First-principles data

Crystal; Space group; Case; Functional; Volume [A^3/atom]; measured
LuPtAs; F-43m; -; r2SCAN; 20.8; -
Mg2MoB5; Amm2; NM calculation; r2SCAN; 10.1; -
ReNi; Pmma; -; PBE; 12.8; -
FeGa2S4; I-42m; -; r²SCAN+rVV10; 20.6; FeGa2S4 (P-3m1): volume = 19.91 Å³/atom (diffraction)